Simulation summary

GGA-PBEsol predicts that full-Heusler Rh2MnSn has a phonon-limited electrical resistivity at 300 K in the lowest-resistivity direction of 14.16 μΩ-cm, an average phonon-limited current spin polarization of 50 %, an abs(mean current spin polarization), e–ph scattering only of 50 % and a largest phonon-limited transport spin polarisation along any direction of 50 %. GGA-PBEsol gives tetragonal YPaPt4 [I4mm] a phonon-limited electrical resistivity at 300 K in the lowest-resistivity direction of 8.91 μΩ-cm, a resistivity anisotropy ρ_max/ρ_min of 2.43, a resistivity due to phonon scattering at 77 K, calculated with Ziman's formula of 2.08 μΩ-cm, a phonon-limited temperature coefficient of resistivity α (300 K) of 0.35 % per K, a Drude relaxation time at 300 K of 28.4 fs and a Drude plasma frequency ω_p from PBEsol of 3.94 eV. r²SCAN predicts that trigonal LaMg2As2 [P-3m1] has a phonon-limited electrical resistivity at 300 K in the lowest-resistivity direction of 44.70 μΩ-cm. r²SCAN gives tetragonal LiNiP [P4/nmm] a phonon-limited electrical resistivity at 300 K in the lowest-resistivity direction of 26.76 μΩ-cm. GGA-PBEsol gives hexagonal Ti2CSe [P63/mmc] a phonon-limited electrical resistivity at 300 K in the lowest-resistivity direction of 16.99 μΩ-cm, a resistivity anisotropy ρ_max/ρ_min of 1.20, a resistivity due to phonon scattering at 77 K, calculated with Ziman's formula of 1.01 μΩ-cm, a phonon-limited temperature coefficient of resistivity α (300 K) of 0.47 % per K, a Drude relaxation time at 300 K of 38.2 fs and a Drude plasma frequency ω_p from PBEsol of 2.67 eV. GGA-PBEsol predicts that rhombohedral Ca2MgPt3 [R-3m] has a phonon-limited electrical resistivity at 300 K in the lowest-resistivity direction of 8.84 μΩ-cm, a resistivity anisotropy ρ_max/ρ_min of 1.94 and a line resistivity at 8 nm linewidth and 300 K (square cross-section) of 21.7 μΩ-cm. r²SCAN gives tetragonal Pd4AuTl3Se2 [I4/mmm] a phonon-limited electrical resistivity at 300 K in the lowest-resistivity direction of 87.55 μΩ-cm, a resistivity anisotropy ρ_max/ρ_min of 7.80, a r2SCAN electron-phonon resistivity at 77 K in the Ziman approximation of 26.55 μΩ-cm, a temperature coefficient of the phonon-limited resistivity at 300 K in r2SCAN of 0.343 % per K, a Drude relaxation time at 300 K (r2SCAN) of 7.8 fs and a plasma energy ħω_p (r2SCAN) of 2.25 eV. GGA-PBEsol gives tetragonal RbRhAs [P4/nmm] a phonon-limited electrical resistivity at 300 K in the lowest-resistivity direction of 26.73 μΩ-cm, a resistivity anisotropy ρ_max/ρ_min of 4.78, a resistivity due to phonon scattering at 77 K, calculated with Ziman's formula of 6.39 μΩ-cm, a phonon-limited temperature coefficient of resistivity α (300 K) of 0.356 % per K, a Drude relaxation time at 300 K of 15.9 fs and a Drude plasma frequency ω_p from PBEsol of 2.91 eV. GGA-PBEsol predicts that ullmannite-type PdSbS [P213] has a phonon-limited electrical resistivity at 300 K in the lowest-resistivity direction of 53.55 μΩ-cm, a resistivity anisotropy ρ_max/ρ_min of 1.00, a resistivity due to phonon scattering at 77 K, calculated with Ziman's formula of 7.83 μΩ-cm, a phonon-limited temperature coefficient of resistivity α (300 K) of 0.37 % per K, a Drude relaxation time at 300 K of 13.0 fs and a Drude plasma frequency ω_p from PBEsol of 2.65 eV. GGA-PBEsol gives cubic ScMgRh2 [Fm-3m] a phonon-limited electrical resistivity at 300 K in the lowest-resistivity direction of 5.12 μΩ-cm, a resistivity anisotropy ρ_max/ρ_min of 1.00 and a line resistivity at 8 nm linewidth and 300 K (square cross-section) of 12.4 μΩ-cm. GGA-PBEsol gives tetragonal CaBeAl3 [I4mm] a phonon-limited electrical resistivity at 300 K in the lowest-resistivity direction of 6.92 μΩ-cm, a resistivity anisotropy ρ_max/ρ_min of 4.44, a resistivity due to phonon scattering at 77 K, calculated with Ziman's formula of 0.80 μΩ-cm, a phonon-limited temperature coefficient of resistivity α (300 K) of 0.417 % per K, a Drude relaxation time at 300 K of 24.0 fs and a Drude plasma frequency ω_p from PBEsol of 4.68 eV. GGA-PBEsol predicts that CuS [Amm2] has a phonon-limited electrical resistivity at 300 K in the lowest-resistivity direction of 20.14 μΩ-cm, a resistivity anisotropy ρ_max/ρ_min of 10.21, a resistivity due to phonon scattering at 77 K, calculated with Ziman's formula of 6.21 μΩ-cm, a phonon-limited temperature coefficient of resistivity α (300 K) of 0.36 % per K, a Drude relaxation time at 300 K of 13.2 fs and a Drude plasma frequency ω_p from PBEsol of 3.43 eV. In the lab, CuS (P63/mmc) shows a plasma energy of 4.02 eV (nanostructure, Drude fit). GGA-PBEsol predicts that orthorhombic YRhH3 [Cmcm] has a phonon-limited electrical resistivity at 300 K in the lowest-resistivity direction of 6.28 μΩ-cm, a resistivity anisotropy ρ_max/ρ_min of 61.54, a resistivity due to phonon scattering at 77 K, calculated with Ziman's formula of 1.17 μΩ-cm, a phonon-limited temperature coefficient of resistivity α (300 K) of 0.551 % per K, a Drude relaxation time at 300 K of 17.7 fs and a Drude plasma frequency ω_p from PBEsol of 3.90 eV. GGA-PBEsol predicts that orthorhombic Ca2Pt2Cd [Immm] has a phonon-limited electrical resistivity at 300 K in the lowest-resistivity direction of 8.61 μΩ-cm, a resistivity anisotropy ρ_max/ρ_min of 1.59, a resistivity due to phonon scattering at 77 K, calculated with Ziman's formula of 2.11 μΩ-cm, a phonon-limited temperature coefficient of resistivity α (300 K) of 0.35 % per K, a Drude relaxation time at 300 K of 18.3 fs and a Drude plasma frequency ω_p from PBEsol of 5.00 eV. GGA-PBEsol gives tetragonal HfSiTe [P4/nmm] a phonon-limited electrical resistivity at 300 K in the lowest-resistivity direction of 11.66 μΩ-cm, a resistivity anisotropy ρ_max/ρ_min of 6.93, a resistivity due to phonon scattering at 77 K, calculated with Ziman's formula of 2.03 μΩ-cm, a phonon-limited temperature coefficient of resistivity α (300 K) of 0.39 % per K, a Drude relaxation time at 300 K of 26.6 fs and a Drude plasma frequency ω_p from PBEsol of 3.36 eV. GGA-PBEsol gives rhombohedral La2YbTh2 [R-3m] a phonon-limited electrical resistivity at 300 K in the lowest-resistivity direction of 48.13 μΩ-cm, a resistivity anisotropy ρ_max/ρ_min of 1.12, a resistivity due to phonon scattering at 77 K, calculated with Ziman's formula of 11.29 μΩ-cm, a phonon-limited temperature coefficient of resistivity α (300 K) of 0.34 % per K, a Drude relaxation time at 300 K of 7.6 fs and a Drude plasma frequency ω_p from PBEsol of 3.60 eV.